First-principles data

Formula  Space group  Case  observed  Method  Remark  Result
Mn2YH6  No. 216  -  -  r2SCAN  -  total magnetic moment per atom 0.0 μB per atom
GaPd3  No. 62  spin-restricted  -  PBE  -  formation enthalpy -0.5 eV/atom
calcium oxyapatite (Ca10O25P6)  -  -  -  r2SCAN  -  theoretical minimum direct band gap 3.49 eV
CuCaN  No. 131  -  -  PBE  -  formation enthalpy -0.5 eV/atom
V2Li7F11  No. 12  -  -  r²SCAN+U  -  ρ 3.13 g/cc
full-Heusler SnZrCo2  -  -  saturation moment per atom = 0.45 μB (polycrystal, SQUID magnetometry)  PBE  -  maximum local moment m_max 1.10 μ_B; saturation magnetization 0.37 T; absolute value of the spin polarization at E_F 100 %; energetic preference for ferromagnetism over the lowest-lying alternative ordering 81 meV per magnetic atom
NbFeSb  P63mc  -  NbFeSb (F-43m): band gap = 0.51 eV (at an unstated temperature, from high-temperature transport measurements)  HSE06  -  theoretical band gap E_g 0.0 eV
AuRb2P  No. 63  -  -  PBE  -  mean atomic volume 33 Å³/atom
AlBeLi2NaS4  No. 7  -  -  r²SCANh  -  theoretical minimum direct band gap 3.99 eV; ρ 2.06 g/cc; signed distance to the hull of all other phases (positive above) 141 meV/atom
Cu2ZnTiS4  P-42m  -  -  r2SCAN  -  formation enthalpy -0.9 eV/atom
La2Pb3Br12  No. 147  -  -  PBE  -  mean atomic volume 32 Å³/atom
GdCu2BSe4  P3121  -  -  r²SCAN+rVV10  the magnetic order is undecided  maximum local moment m_max 7.00 μ_B; saturation magnetization 0.00 T; energetic preference for ferromagnetism over the lowest-lying alternative ordering -2 meV per magnetic atom
AuPtLa  No. 12  -  -  r²SCAN+rVV10  -  ρ 13.07 g/cc; signed distance to the hull of all other phases (positive above) 22 meV/atom; cohesive energy (E_coh) 5.71 eV/atom; density of states at the Fermi level 0.53 per eV per atom
SiPS2  P2/m  -  -  r²SCAN+rVV10  -  total magnetic moment per atom 0.0 μB per atom
RuKO3  No. 167  -  -  r²SCAN+rVV10  -  maximum local moment m_max 1.37 μ_B; saturation magnetization 0.00 T; energetic preference for ferromagnetism over the lowest-lying alternative ordering -263 meV per magnetic atom
Nb2NS2  P63/mmc  -  -  r²SCAN+rVV10  -  ρ 5.61 g/cc; signed distance to the hull of all other phases (positive above) 129 meV/atom; cohesive energy (E_coh) 6.10 eV/atom; density of states at the Fermi level 0.41 per eV per atom
MnCs3Cl5  No. 193  -  -  r²SCAN+rVV10  -  total magnetic moment per atom 0.0 μB per atom
RbSc(SO4)2  P-3  -  -  PBE  -  total magnetic moment per atom 0.0 μB per atom
Co2LiSe2  No. 99  -  -  r2SCAN  -  ρ 5.23 g/cc; cohesive energy (E_coh) 3.72 eV/atom; density of states at the Fermi level 0.566 per eV per atom
MnThC2  No. 38  -  -  r2SCAN  -  maximum local moment m_max 2.39 μ_B; saturation magnetization 0.00 T; absolute value of the spin polarization at E_F 0.0 %; energetic preference for ferromagnetism over the lowest-lying alternative ordering -35 meV per magnetic atom
La2NiCrO6  P21/c  -  -  r²SCAN+U fit to orders, mean field  -  MFA Curie temperature from a fit to different magnetic orderings 119 K
Zn3CuLa  No. 63  -  -  r2SCAN  -  formation enthalpy -0.3 eV/atom
FeZrSi  No. 62  -  -  r2SCAN  -  formation enthalpy -0.7 eV/atom
BiPtPd5Gd  No. 123  -  -  r2SCAN  -  maximum local moment m_max 7.01 μ_B; saturation magnetization 0.00 T; absolute value of the spin polarization at E_F 0.0 %; energetic preference for ferromagnetism over the lowest-lying alternative ordering -2 meV per magnetic atom